DFT results

When Bi1 P3 Pt2 [P2_1] is calculated with PET-OMat-S (machine-learned potential), the polycrystalline shear modulus in the Voigt-Reuss-Hill approximation is 71.08 GPa, the E_Hill is 182.2 GPa, the highest phonon frequency at q = 0 for the cell used in the calculation is 395.4 1/cm, the alloy formation enthalpy from the Pa-3 parent compounds PtP2 and PtBi2 is 179.2 meV atom⁻¹, the Voigt-Reuss-Hill Poisson ratio ν_VRH is 0.282 and the polycrystalline longitudinal elastic wave velocity v_l is 4.734 km s⁻¹. We ran MEAM (force field) on Co1 Cu3 [Cmcm] and found that its polycrystalline shear modulus in the Voigt-Reuss-Hill approximation is 58.48 GPa, its E_Hill is 155.9 GPa, its Voigt-Reuss-Hill Poisson ratio ν_VRH is 0.333, its polycrystalline longitudinal elastic wave velocity v_l is 5.152 km s⁻¹, its speed of sound (shear waves, polycrystal) is 2.576 km s⁻¹ and its Debye temperature Θ_D from the average sound velocity is 378.4 K. When Al1 In1 O6 Sc1 Y1 [R3] is calculated with MACE-MPA-0 (machine-learned potential), the polycrystalline shear modulus in the Voigt-Reuss-Hill approximation is 76.59 GPa, the E_Hill is 197.4 GPa, the single-crystal elastic constant C11 is 300.8 GPa, the single-crystal elastic constant C12 is 142.3 GPa, the single-crystal elastic constant C13 is 85.36 GPa and the single-crystal elastic constant C33 is 211.8 GPa. When As3 Ga2 In3 P2 [R3m] is calculated with PET-OMAD-S (machine-learned potential), the polycrystalline shear modulus in the Voigt-Reuss-Hill approximation is 30.43 GPa, the E_Hill is 78.25 GPa, the single-crystal elastic constant C11 is 107.2 GPa, the single-crystal elastic constant C12 is 40.13 GPa, the single-crystal elastic constant C13 is 33.67 GPa and the single-crystal elastic constant C33 is 118.7 GPa. We ran PET-OMAD-S+D3(BJ) (machine-learned potential) on Hf2ZrS4Se2 [C2/m] and found that its polycrystalline shear modulus in the Voigt-Reuss-Hill approximation is 32.56 GPa, its E_Hill is 78.91 GPa and its Voigt-Reuss-Hill Poisson ratio ν_VRH is 0.212. When MgZn3O4 [P-43m] is calculated with DFT (PBE), the polycrystalline shear modulus in the Voigt-Reuss-Hill approximation is 42.12 GPa, the E_Hill is 113.6 GPa and the alloy formation enthalpy from the F-43m parent compounds ZnO and MgO is -9.046 meV atom⁻¹. When Nb3W2C2N3 [P3m1] is calculated with SevenNet-l3i5 (machine-learned potential), the polycrystalline shear modulus in the Voigt-Reuss-Hill approximation is 141.5 GPa, the E_Hill is 373.1 GPa, the single-crystal elastic constant C11 is 528.6 GPa, the single-crystal elastic constant C12 is 263.5 GPa, the single-crystal elastic constant C13 is 222.8 GPa and the single-crystal elastic constant C33 is 614.1 GPa. When Cr2MoWN4 [Fmm2] is calculated with PET-OMat-S (machine-learned potential), the polycrystalline shear modulus in the Voigt-Reuss-Hill approximation is 144.2 GPa, the E_Hill is 378.1 GPa, the highest phonon frequency at q = 0 for the cell used in the calculation is 648.8 1/cm, the alloy formation enthalpy from the Pmm2 parent compounds CrWN2 and CrMoN2 is -1.171 meV atom⁻¹, the Voigt-Reuss-Hill Poisson ratio ν_VRH is 0.311 and the polycrystalline longitudinal elastic wave velocity v_l is 7.299 km s⁻¹. When Co4 Pd1 [Immm] is calculated with MACE-MPA-0 (machine-learned potential), the polycrystalline shear modulus in the Voigt-Reuss-Hill approximation is 90.80 GPa and the E_Hill is 233.5 GPa. We ran GFN1-xTB (tight binding) on Ge5 Si3 Sn2 [Imm2] and found that its polycrystalline shear modulus in the Voigt-Reuss-Hill approximation is 32.00 GPa, its E_Hill is 83.49 GPa, its Voigt-Reuss-Hill Poisson ratio ν_VRH is 0.304 and its Vickers hardness H_V from an empirical formula is 4.832 GPa. When Ir1 Pt1 Si2 [P2_1/m] is calculated with SevenNet-l3i5 (machine-learned potential), the polycrystalline shear modulus in the Voigt-Reuss-Hill approximation is 34.24 GPa and the E_Hill is 96.52 GPa. When S6 Sn2 Ti1 [C2/m] is calculated with PET-OMAD-S+D3(BJ) (machine-learned potential), the polycrystalline shear modulus in the Voigt-Reuss-Hill approximation is 28.79 GPa and the E_Hill is 71.79 GPa. We ran DFT (PBEsol) on Br5 Cl1 Cs2 Sn1 [I4mm] and found that its polycrystalline shear modulus in the Voigt-Reuss-Hill approximation is 6.20 GPa, its E_Hill is 15.67 GPa, its highest phonon frequency at q = 0 for the cell used in the calculation is 268.9 1/cm, its alloy formation enthalpy from the Fm-3m parent compounds Cs2SnCl6 and Cs2SnBr6 is 2.128 meV atom⁻¹, its Voigt-Reuss-Hill Poisson ratio ν_VRH is 0.264 and its polycrystalline longitudinal elastic wave velocity v_l is 2.099 km s⁻¹. We ran PET-OMat-S+D3(BJ) (machine-learned potential) on Bi1 In1 Se3 [C2/m] and found that its polycrystalline shear modulus in the Voigt-Reuss-Hill approximation is 17.99 GPa and its E_Hill is 46.32 GPa. We ran PET-OMAD-S (machine-learned potential) on Cl6 Cs2 Pb1 Sn1 [P4/mmm] and found that its polycrystalline shear modulus in the Voigt-Reuss-Hill approximation is 10.01 GPa, its E_Hill is 26.40 GPa, its single-crystal elastic constant C11 is 37.25 GPa, its single-crystal elastic constant C12 is 27.94 GPa, its single-crystal elastic constant C13 is 7.54 GPa and its single-crystal elastic constant C33 is 57.92 GPa. When Al1 In1 O3 [R32] is calculated with MACE-MPA-0 (machine-learned potential), the polycrystalline shear modulus in the Voigt-Reuss-Hill approximation is 86.38 GPa, the E_Hill is 224.4 GPa, the single-crystal elastic constant C11 is 331.6 GPa, the single-crystal elastic constant C12 is 156.4 GPa, the single-crystal elastic constant C13 is 109.3 GPa and the single-crystal elastic constant C33 is 277.4 GPa. We ran PET-MAD-S 1.6 (machine-learned potential) on Ta [Im-3m] and found that its polycrystalline shear modulus in the Voigt-Reuss-Hill approximation is 35.75 GPa, its E_Hill is 98.62 GPa, its single-crystal elastic constant C11 is 166.5 GPa, its single-crystal elastic constant C12 is 121.1 GPa, its single-crystal elastic constant C44 is 48.48 GPa and its Voigt-Reuss-Hill Poisson ratio ν_VRH is 0.379. As measured, it has a shear modulus of 68.61 GPa (298 K, quasi-isotropic), a Young's modulus of 186 GPa (wire), a C11 of 266.7 GPa (single crystal, 300 K), a C12 of 161 GPa (bcc, single crystal, 298 K), a C44 of 82 GPa (bcc, 300 K, adiabatic) and a Poisson's ratio of 0.342 (fiber). We ran SevenNet-0 (machine-learned potential) on Ag3 In8 Ni1 [P422] and found that its polycrystalline shear modulus in the Voigt-Reuss-Hill approximation is 2.66 GPa, its E_Hill is 7.86 GPa, its highest phonon frequency at q = 0 for the cell used in the calculation is 128.2 1/cm, its alloy formation enthalpy from the I4/mcm parent compounds AgIn2 and NiIn2 is 18.56 meV atom⁻¹ and its Voigt-Reuss-Hill Poisson ratio ν_VRH is 0.475. We ran DFT (PBEsol) on Mg3 S2 Se2 Zn1 [P4/mmm] and found that its polycrystalline shear modulus in the Voigt-Reuss-Hill approximation is 48.44 GPa and its E_Hill is 119.8 GPa. When C7 Mo6 W1 [P-6m2] is calculated with PET-MAD-S 1.6 (machine-learned potential), the polycrystalline shear modulus in the Voigt-Reuss-Hill approximation is 170.5 GPa, the E_Hill is 428.1 GPa, the single-crystal elastic constant C11 is 509.4 GPa, the single-crystal elastic constant C12 is 158.3 GPa, the single-crystal elastic constant C13 is 151.1 GPa and the single-crystal elastic constant C33 is 705.8 GPa. When Al1 As2 Ga2 P1 [I-4m2] is calculated with PET-OMAD-S (machine-learned potential), the polycrystalline shear modulus in the Voigt-Reuss-Hill approximation is 37.21 GPa, the E_Hill is 94.67 GPa, the single-crystal elastic constant C11 is 127.7 GPa, the single-crystal elastic constant C12 is 27.58 GPa, the single-crystal elastic constant C13 is 52.40 GPa and the single-crystal elastic constant C33 is 102.8 GPa. We ran MACE-MPA-0 (machine-learned potential) on Ge1 S3 Sn4 Te2 [R3m] and found that its polycrystalline shear modulus in the Voigt-Reuss-Hill approximation is 12.36 GPa, its E_Hill is 31.76 GPa, its Voigt-Reuss-Hill Poisson ratio ν_VRH is 0.285, its polycrystalline longitudinal elastic wave velocity v_l is 2.776 km s⁻¹, its speed of sound (shear waves, polycrystal) is 1.522 km s⁻¹ and its Debye temperature Θ_D from the average sound velocity is 166.4 K. When Ga1 In5 Sb6 [Pm] is calculated with PET-OMat-S (machine-learned potential), the polycrystalline shear modulus in the Voigt-Reuss-Hill approximation is 17.83 GPa and the E_Hill is 46.56 GPa. We ran DFT (PBEsol) on Ba1 O6 Sc1 Sr1 Ta1 [F-43m] and found that its polycrystalline shear modulus in the Voigt-Reuss-Hill approximation is 98.99 GPa, its E_Hill is 247.3 GPa, its highest phonon frequency at q = 0 for the cell used in the calculation is 835.1 1/cm, its Voigt-Reuss-Hill Poisson ratio ν_VRH is 0.249, its polycrystalline longitudinal elastic wave velocity v_l is 6.646 km s⁻¹ and its speed of sound (shear waves, polycrystal) is 3.842 km s⁻¹. When AlN [Fm-3m] is calculated with SevenNet-0 (machine-learned potential), the polycrystalline shear modulus in the Voigt-Reuss-Hill approximation is 150.2 GPa, the E_Hill is 380.3 GPa, the single-crystal elastic constant C11 is 341.9 GPa, the single-crystal elastic constant C12 is 235.0 GPa, the single-crystal elastic constant C44 is 290.5 GPa and the Voigt-Reuss-Hill Poisson ratio ν_VRH is 0.266. As measured, AlN (P63mc) has a shear modulus of 130 GPa (polycrystal, ultrasonic) and a Poisson's ratio of 0.25 (ceramic, 298 K). As measured, AlN (hexagonal, P63mc) has a Young's modulus of 350 GPa (ceramic). We ran PET-OMat-S (machine-learned potential) on Hf1 N2 W1 [P-6m2] and found that its polycrystalline shear modulus in the Voigt-Reuss-Hill approximation is 190.1 GPa, its E_Hill is 472.6 GPa, its single-crystal elastic constant C11 is 561.0 GPa, its single-crystal elastic constant C12 is 146.6 GPa, its single-crystal elastic constant C13 is 185.5 GPa and its single-crystal elastic constant C33 is 608.5 GPa. We ran SevenNet-l3i5 (machine-learned potential) on Pt2GeSi [P21/m] and found that its polycrystalline shear modulus in the Voigt-Reuss-Hill approximation is 28.46 GPa and its E_Hill is 80.04 GPa. When InGa2Al2P5 [Cm] is calculated with GFN1-xTB (tight binding), the polycrystalline shear modulus in the Voigt-Reuss-Hill approximation is 36.49 GPa, the E_Hill is 93.46 GPa, the highest phonon frequency at q = 0 for the cell used in the calculation is 400.3 1/cm, the Voigt-Reuss-Hill Poisson ratio ν_VRH is 0.281, the Vickers hardness H_V from an empirical formula is 5.510 GPa and the polycrystalline longitudinal elastic wave velocity v_l is 5.923 km s⁻¹. We ran MACE-MPA-0 (machine-learned potential) on Cd5 Mg1 S3 Te3 [Pm] and found that its polycrystalline shear modulus in the Voigt-Reuss-Hill approximation is 14.01 GPa, its E_Hill is 37.71 GPa and its Voigt-Reuss-Hill Poisson ratio ν_VRH is 0.346. We ran Stillinger-Weber (force field) on Hg3 Te5 Zn2 [Imm2] and found that its polycrystalline shear modulus in the Voigt-Reuss-Hill approximation is 16.85 GPa, its E_Hill is 45.17 GPa, its highest phonon frequency at q = 0 for the cell used in the calculation is 267.8 1/cm, its Voigt-Reuss-Hill Poisson ratio ν_VRH is 0.340, its polycrystalline longitudinal elastic wave velocity v_l is 3.101 km s⁻¹ and its speed of sound (shear waves, polycrystal) is 1.526 km s⁻¹. We ran GFN1-xTB (tight binding) on SiGe3 [P-4m2] and found that its polycrystalline shear modulus in the Voigt-Reuss-Hill approximation is 36.19 GPa, its E_Hill is 93.08 GPa, its ΔE_mix vs. Fd-3m Si and Fd-3m Ge is -34.93 meV atom⁻¹, its Voigt-Reuss-Hill Poisson ratio ν_VRH is 0.286, its polycrystalline longitudinal elastic wave velocity v_l is 5.297 km s⁻¹ and its speed of sound (shear waves, polycrystal) is 2.899 km s⁻¹. We ran MACE-MPA-0+D3(BJ) (machine-learned potential) on Al1 In2 O6 Sc1 [R3] and found that its polycrystalline shear modulus in the Voigt-Reuss-Hill approximation is 83.60 GPa, its E_Hill is 216.8 GPa, its single-crystal elastic constant C11 is 320.2 GPa, its single-crystal elastic constant C12 is 148.3 GPa, its single-crystal elastic constant C13 is 111.3 GPa and its single-crystal elastic constant C33 is 244.0 GPa.